[LDA] HfV3O8 (hafnium vanadium oxide) (P2/m): average volume per atom = 10.1 Å^3/atom
[PBEsol] zincite (zinc oxide): elastic constant C13 = 110.3 GPa, elastic constant C33 = 213.8 GPa, elastic constant C44 = 36.28 GPa, Poisson's ratio νH in the Hill approximation = 0.372, longitudinal wave velocity of the polycrystalline aggregate = 5.928 km/s, transverse sound velocity vt of the polycrystalline aggregate = 2.674 km/s; vs lab value: C13 105.1 GPa (zincite, single crystal, 298 K), C33 210.9 GPa (single crystal, 300 K), C44 42.47 GPa, Poisson's ratio 0.35 (wurtzite, single crystal, average computed from measured stiffnesses), longitudinal speed of sound 6400 m/s (hexagonal, point group 6mm, single crystal, extensional mode), transverse speed of sound 2945 m/s (single crystal, thickness shear mode)
[PBEsol] Hg1 O1 S1 Zn1 (P3m1): lattice parameter a = 3.574 Å, c lattice constant = 6.428 Å, volumetric mass density = 7.335 g/cm3, ⟨dNN⟩ = 2.188 Å
[PBE+D4] trigonal selenium (P3_221), +0.8% axial strain in the [11-20] direction: strain-induced change in total energy = 0.089 meV atom⁻¹, uniaxial stress (tension positive) = 0.178 GPa
[PBEsol] Au-Ag-Zn compound AuAgZn2 (Fm-3m), (001) plane strained biaxially by +2.4%, remaining dimensions unchanged: electronic density of states near the Fermi level (within about 0.2 eV) = 0.243 states/eV per atom, Fermi velocity averaged over the Fermi surface = 14.09 10⁵ m/s, strain-induced change in total energy = 12.06 meV atom⁻¹, direction-averaged in-plane stress σip (positive for tension) = 5.080 GPa
[LDA] C5 Si3 Ti2 (R3m) (remark: doubtful: it includes the strain energy of another functional's geometry): E_f = -0.13 eV per atom
[rSCAN] Ba1 K1 Nb1 O6 Sn1 (F-43m): calculated min. direct gap = 3.793 eV
[HSE06] Pb3Nb2O8 (lead niobium oxide) (C2), keeping the Pb3V2O8 lattice: calculated min. direct gap = 4.460 eV
[rigid-ion Morse (force field)] MgZnSnO4 (magnesium zinc tin oxide) (Imma): Voigt–Reuss–Hill shear modulus = 49.48 GPa, Hill Young's modulus EH = 134.0 GPa
[BLYP] L12 Fe3Ge: net magnetic moment μ = 1.79 Bohr magnetons per atom; vs lab value: saturation moment per atom 1.65 μB (cubic L1_2 (ε1), 0 K)
[MACE-MPA-0 (machine-learned potential)] NaLaHf2Te6 (Amm2): lowest zone-center optical phonon frequency (negative if imaginary) = -67.53 cm^-1
[AM05] antifluorite potassium telluride, +2.25% shear deformation between [001] and [110] (remark: doubtful): orientationally averaged effective hole mass (harmonic average) = 2.485 m0